First-principles data

Rb2NaInI4 (space group P2/m) by r2SCAN -> cell length a 8.664 angstrom, b-axis lattice constant 4.985 angstrom, c-axis length 8.712 angstrom, density 3.814 g/cm3, mean NN distance 3.451 angstrom, conventional unit-cell parameter β 109.2 °
MgAs₂O₆ (space group C2/m) by r2SCAN -> cell length a 9.725 angstrom, b-axis lattice constant 3.697 angstrom, c-axis length 6.292 angstrom, density 4.047 g/cm3, conventional unit-cell parameter β 101.5 °
CaAg₂ (space group C2/m) by r2SCAN -> cell length a 9.386 angstrom, b-axis lattice constant 7.233 angstrom, c-axis length 4.688 angstrom, density 6.155 g/cm3, mean NN distance 2.902 angstrom, mean bond length at the Ca site for 16-fold coordination 3.444 angstrom
tau-MnAl (space group P4/mmm) by r2SCAN -> cell length a 2.714 angstrom, c-axis length 3.653 angstrom, density 5.055 g/cm3, mean NN distance 2.649 angstrom, mean bond length at the Al site for 12-fold coordination 2.671 angstrom; vs measured: a = 2.77, c = 3.54 Å (τ, tetragonally distorted CsCl type); MnAl (τ (L1_0), P4/mmm): density = 5.2 g/cm³
Ruddlesden-Popper Ba₂ZrO₄ (space group I4/mmm), (001) in-plane biaxial strain of -4.5% by r2SCAN -> cell length a 4.007 angstrom, c-axis length 13.94 angstrom, density 6.377 g/cm3, mean NN distance 2.254 angstrom, shortest bond length from Zr to its first coordination sphere 2.004 angstrom, first-shell Zr bond distance (max.) 2.174 angstrom; vs measured: unstrained Ba2ZrO4 (I4/mmm): a = 4.205, c = 13.587 Å (diffraction)
Li2O (space group Pnma), +1.6% uniaxial strain along [100] by HSE06 -> cell length a 5.126 angstrom, b-axis lattice constant 3.079 angstrom, c-axis length 5.782 angstrom, density 2.175 g/cm3, mean NN distance 1.936 angstrom, shortest bond length from O to its first coordination sphere 1.932 angstrom; vs measured: unstrained Li2O (Fm-3m): density = 2 g/cm³ (293 K)
In₂AlGaSe₆ (space group P1), at 2 GPa by r2SCAN -> cell length a 6.726 angstrom, b-axis lattice constant 6.778 angstrom, c-axis length 6.857 angstrom, density 5.092 g/cm3, mean NN distance 2.400 angstrom, shortest bond length from Al to its first coordination sphere 2.311 angstrom
BeHF (space group I2₁2₁2₁) by r2SCAN (remark: doubtful: two programs disagree under PBEsol) -> cell length a 4.059 angstrom
SnGe₈Pb₃ (space group Pmm2), at 1.5 GPa by PBEsol -> cell length a 4.163 angstrom, b-axis lattice constant 4.259 angstrom, c-axis length 18.44 angstrom, density 6.712 g/cm3, mean NN distance 2.555 angstrom, shortest bond length from Ge to its first coordination sphere 2.483 angstrom
HfTaMn2 (space group P4/mmm) by r2SCAN -> cell length a 3.089 angstrom, c-axis length 6.213 angstrom, density 13.15 g/cm3, mean NN distance 2.659 angstrom, mean bond length at the Hf site for 8-fold coordination 2.724 angstrom
ScBiSb2Se2Te4 (space group Pm) by r²SCAN+D3(BJ) -> cell length a 7.323 angstrom, b-axis lattice constant 4.153 angstrom, c-axis length 10.47 angstrom, density 6.267 g/cm3, mean NN distance 2.856 angstrom, conventional unit-cell parameter β 103.9 °
LaTiTaO₆ (space group P3̄1c), (0001) in-plane biaxial strain of +0.5% by r2SCAN -> cell length a 5.243 angstrom, c-axis length 10.27 angstrom, density 6.297 g/cm3, mean NN distance 2.023 angstrom, shortest bond length from O to its first coordination sphere 1.966 angstrom, first-shell O bond distance (max.) 1.985 angstrom
InGa₄P₅ (space group R3m), -1% uniaxial strain parallel to [0001] by r2SCAN -> cell length a 3.924 angstrom, c-axis length 47.67 angstrom, density 4.300 g/cm3, mean NN distance 2.362 angstrom, shortest bond length from Ga to its first coordination sphere 2.335 angstrom, first-shell Ga bond distance (max.) 2.386 angstrom
NiRhF6 (space group R-3), +1.2% biaxial strain in the (0001) plane by r2SCAN -> cell length a 4.974 angstrom, c-axis length 13.35 angstrom, density 4.797 g/cm3, mean NN distance 1.933 angstrom, shortest bond length from F to its first coordination sphere 1.928 angstrom, first-shell F bond distance (max.) 1.966 angstrom
Ta₂RuCu (space group Cmmm) by r2SCAN -> cell length a 5.572 angstrom, b-axis lattice constant 7.331 angstrom, c-axis length 2.997 angstrom, density 14.29 g/cm3, mean NN distance 2.747 angstrom
HgCN₂ (space group P2₁/c), (010) in-plane biaxial strain of -1.5% by r²SCAN+rVV10 -> cell length a 5.404 angstrom, b-axis lattice constant 7.081 angstrom, c-axis length 6.623 angstrom, density 6.773 g/cm3, mean NN distance 1.436 angstrom, shortest bond length from C to its first coordination sphere 1.188 angstrom; vs measured: HgCN2 (P21/c): a = 5.552 Å (diffraction by Liu et al., on the paper's own axes)
CsCo2P2 (space group I4/mmm) by PBEsol -> cell length a 3.640 angstrom, c-axis length 14.29 angstrom, density 5.487 g/cm3, mean NN distance 2.442 angstrom
InAl₂NP₂ (space group Imm2) by r2SCAN -> cell length a 3.771 angstrom, b-axis lattice constant 11.07 angstrom, c-axis length 5.259 angstrom, density 3.703 g/cm3, mean NN distance 2.099 angstrom
In₂Ga₂SSe₃ (space group Pm), (001) in-plane biaxial strain of -1% by r²SCAN+D3(BJ) -> cell length a 6.597 angstrom, b-axis lattice constant 3.780 angstrom, c-axis length 8.567 angstrom, density 5.127 g/cm3, mean NN distance 2.449 angstrom, shortest bond length from S to its first coordination sphere 2.359 angstrom
Heusler MnRu₂Sb by r2SCAN -> cell length a 6.204 angstrom, density 10.54 g/cm3, mean NN distance 2.687 angstrom; vs measured: a = 6.2 Å (powder)
Sc₂Se₃ (space group R3̄c) by r2SCAN -> cell length a 6.743 angstrom, c-axis length 18.50 angstrom, density 4.470 g/cm3, mean NN distance 2.681 angstrom; vs measured: Sc2Se3 (Sc2S3 type, orthorhombic, Fddd): density = 4.55 g/cm³ (298 K)
Sr2AgP (space group R-3m) by r2SCAN -> cell length a 4.512 angstrom, c-axis length 22.50 angstrom, density 3.946 g/cm3, mean NN distance 3.122 angstrom
Ru₃AuAl₄ (space group Pmmm) by r2SCAN -> cell length a 3.089 angstrom, b-axis lattice constant 4.199 angstrom, c-axis length 8.474 angstrom, density 9.189 g/cm3, mean NN distance 2.546 angstrom
PdNiGe (space group P4/nmm), (110) in-plane biaxial strain of -0.75% by r2SCAN -> cell length a 3.608 angstrom, c-axis length 6.167 angstrom, density 9.834 g/cm3, mean NN distance 2.381 angstrom, shortest bond length from Pd to its first coordination sphere 2.445 angstrom, first-shell Pd bond distance (max.) 3.100 angstrom; vs measured: unstrained PdNiGe (PbFCl type, P4/nmm): a = 3.595, c = 6.272 Å (X-ray diffraction), density = 9.74 g/cm³ (X-ray density, X-ray diffraction)
Cs2PbCl2At2 (space group I4/mmm), -2% uniaxial strain along [110] by r2SCAN -> cell length a 5.704 angstrom, c-axis length 19.50 angstrom, density 5.048 g/cm3, mean NN distance 3.240 angstrom, shortest bond length from At to its first coordination sphere 3.296 angstrom, first-shell At bond distance (max.) 3.296 angstrom
InB₄N₅ (space group Imm2) by r2SCAN -> cell length a 2.704 angstrom, b-axis lattice constant 14.03 angstrom, c-axis length 3.871 angstrom, density 5.157 g/cm3, mean NN distance 1.624 angstrom
Al₂C (space group P3̄m1) by r²SCAN+D3(BJ) -> cell length a 3.064 angstrom, c-axis length 4.453 angstrom, density 3.026 g/cm3, mean NN distance 2.049 angstrom
Ga₃P₂Sb (space group I4̄m2) by r2SCAN -> cell length a 4.014 angstrom, c-axis length 17.03 angstrom, density 4.755 g/cm3, mean NN distance 2.430 angstrom, shortest bond length from Sb to its first coordination sphere 2.585 angstrom, first-shell Sb bond distance (max.) 2.585 angstrom
NbPd₂Al (space group P4/mmm) by r2SCAN -> cell length a 2.863 angstrom, c-axis length 7.360 angstrom, density 9.159 g/cm3, mean NN distance 2.654 angstrom
In5SnSb3Te (space group P1) by r2SCAN -> cell length a 6.587 angstrom, b-axis lattice constant 8.063 angstrom, c-axis length 8.074 angstrom, density 5.505 g/cm3, mean NN distance 2.821 angstrom, shortest bond length from Sb to its first coordination sphere 2.830 angstrom
Mg₂SiO₄ (space group Fd3̄m) by r2SCAN -> cell length a 8.062 angstrom, density 3.567 g/cm3, mean NN distance 1.778 angstrom, shortest bond length from Si to its first coordination sphere 1.664 angstrom, first-shell Si bond distance (max.) 1.664 angstrom; vs measured: a = 8.063 Å (diffraction), density = 3.559 g/cm³ (ringwoodite (γ), single crystal)
ZrGeO₄ (space group Cmmm), (001) in-plane biaxial strain of +0.75% by HSE06 -> cell length a 6.554 angstrom, b-axis lattice constant 6.714 angstrom, c-axis length 3.045 angstrom, density 5.649 g/cm3, mean NN distance 1.940 angstrom, shortest bond length from O to its first coordination sphere 1.893 angstrom